First-principles data

According to SOGGA, intermetallic In₆Ag₂Ga (P-3m1) has a V/N of 22.8 Å³ per atom. At the r2SCAN level, intermetallic SrMnIn₃ (Pm-3m) (-1% uniaxial strain parallel to [001]) shows a mass density of 5.975 g/cm^3, a mean nearest-neighbour (NN) spacing of 2.775 Å, a shortest Sr–X distance (X in the first shell) of 3.625 Å, a maximum first-shell bond length around strontium of 3.643 Å and an average transverse strain of 0.011 %. At the r2SCAN level, intermetallic SrAu₃Ga (I4mm) (remark: doubtful: it relaxed to a cell whose proportions differ from the given one's by over 8%) shows a mean density of states in a window of roughly ±0.2 eV centred on EF of 0.414 states/eV per atom. According to HSE06, PbPdBN (P4/nmm) (remark: doubtful: it includes the strain energy of another functional's geometry) has an enthalpy of formation of -0.04 eV per atom. According to vdW-DF, intermetallic CoPt₂Pd (P4/mmm) has a magnetic moment of 0.70 μB/atom. At the PBEsol level, Zr2Ti2W3N7 (R3m) shows a mass density of 10.72 g/cm^3, a mean nearest-neighbour (NN) spacing of 2.145 Å, a cell length a of 3.067 Å, a c of 52.95 Å and a mean W-site bond distance (CN = 6) of 2.164 Å. According to r2SCAN, YNi₂B₂ (yttrium nickel boride) (Fddd) (+2% uniaxial strain parallel to [001]) has a maximum first-shell bond length around yttrium of 3.572 Å and an average transverse strain of -0.832 %. At the PBEsol level, Cs₂SnF₂Br₄ (C2/m) shows an electron effective mass of 0.61 m0. At the r²SCAN+SOC level, dihafnium sulfide (P6₃/mmc) shows a V/N of 19.3 Å³ per atom. At the PBEsol level, HfZr7 (Immm) (+2.4% biaxial strain in the (100) plane) shows a V/N of 22.9 Å³ per atom. According to PBEsol, Y2Pt3PdSn2 (P3m1) (on the lattice of Y2Pt3PdGa2) has an elastic stiffness constant C33 of 233.8 GPa, an elastic stiffness constant C44 of 70.88 GPa, a VRH Poisson's ratio of 0.348, a vL (polycrystal) of 4.774 km/s, a transverse wave speed cT in a polycrystalline solid of 2.302 km/s and a Debye temperature from elastic constants of 292.7 K. At the LDA level, Na3AlF6 (I4/mmm) shows an electron effective mass of 0.61 m0. At the MS0 level, intermetallic TaCrIr₆ (P4/mmm) shows a mean density of states in a window of roughly ±0.2 eV centred on EF of 0.589 states/eV per atom, a DOS spin polarization near EF of 23.10 % and a maximum atom-resolved spin moment of 2.093 Bohr magnetons. At the HSE06 level, BaAg₂GeSe₄ (I-42m) shows a calculated E_gap of 0.96 eV. Experiment gives BaAg2GeSe4 (I222) a band gap of 1.57 eV (298 K, diffuse reflectance). According to PBEsol, CuAlSTe (I2₁2₁2₁) has a V/N of 22.2 Å³ per atom. According to r2SCAN, Mg2Cd4Se2S3Te (Cm) (+3.6% shear strain between [100] and [010]) has a hole effective mass (harmonic mean over directions) of 0.459 m0, an energy relative to the unstrained structure of 2.131 meV/atom and a tangential stress of 0.696 GPa.